First-principles data

KCu4Se3 (P4/mmm)
functional: r²SCAN
theoretical band gap E$_g$: 0.00 eV
observed: band gap 0 eV (metallic, no gap)

Ca$_3$SnSe$_4$ (P4/mmm), start: r²SCAN
functional: GW (G0W0 from r²SCAN)
theoretical band gap E$_g$: 0.92 eV

Hg7Zn8SnS16 (P1), start: r²SCAN
functional: GW (G0W0 from r²SCAN)
theoretical band gap E$_g$: 1.21 eV

LiMgPtAl (P4/nmm)
functional: r²SCAN
theoretical band gap E$_g$: 0.00 eV